Simulation summary

compound; space group; case; method; result; measured
C12H8AgN5O3; C2; at a pressure of 3 GPa; HSE06+D3; "a-axis length 26.46 Å; length of lattice vector b 6.183 Å; unit-cell edge length c 3.448 Å; ρ_calc 2.242 g cm⁻³; average nearest-neighbor distance 1.190 Å; shortest Ag nearest-neighbour distance 2.213 Å"; -
MnFeGe; Pmmn; at 6 GPa; r²SCAN; "a-axis length 3.069 Å; length of lattice vector b 3.840 Å; unit-cell edge length c 6.519 Å; ρ_calc 7.929 g cm⁻³; average nearest-neighbor distance 2.421 Å; shortest Mn nearest-neighbour distance 2.435 Å"; -
ruthenium cobalt silicide RuCoSi4; R-3m; at a pressure of 5 GPa; r²SCAN; "a-axis length 3.742 Å; unit-cell edge length c 39.53 Å; ρ_calc 5.659 g cm⁻³; average nearest-neighbor distance 2.312 Å; shortest Si nearest-neighbour distance 2.226 Å; maximum first-shell bond length around silicon 2.652 Å"; -
In4Al2N5As; P3m1; -; r2SCAN+rVV10; "a-axis length 3.308 Å; unit-cell edge length c 19.58 Å; ρ_calc 5.889 g cm⁻³; average nearest-neighbor distance 2.065 Å"; -
AsSe2; C2/m; at a pressure of 8 GPa; r2SCAN+D3(BJ); "a-axis length 13.82 Å; length of lattice vector b 3.583 Å; unit-cell edge length c 5.475 Å; ρ_calc 6.484 g cm⁻³; average nearest-neighbor distance 2.450 Å; shortest Se nearest-neighbour distance 2.387 Å"; -
CS14; R-3m; at a pressure of 0.5 GPa; HSE06+D3; "a-axis length 10.82 Å; unit-cell edge length c 11.54 Å; ρ_calc 1.962 g cm⁻³; average nearest-neighbor distance 1.937 Å; shortest C nearest-neighbour distance 1.542 Å; maximum first-shell bond length around carbon 1.542 Å"; CS14 (R-3m) at ambient pressure: a = 10.668, c = 11.551 Å (diffraction)
intermetallic Mn3Cu2Zn3; Immm; -; r²SCAN; "a-axis length 3.726 Å; length of lattice vector b 3.907 Å; unit-cell edge length c 14.95 Å; ρ_calc 7.446 g cm⁻³; average nearest-neighbor distance 2.588 Å"; -
β-cristobalite SiO2; I-42d; -; HSE; "a-axis length 5.032 Å; unit-cell edge length c 7.332 Å; ρ_calc 2.150 g cm⁻³; average nearest-neighbor distance 1.609 Å; shortest Si nearest-neighbour distance 1.609 Å; maximum first-shell bond length around silicon 1.609 Å"; "a = 5.07, c = 7.17 Å (β-cristobalite); SiO2 (hexagonal): density = 2650 kg/m³, or 2.65 g/cm³ (298 K)"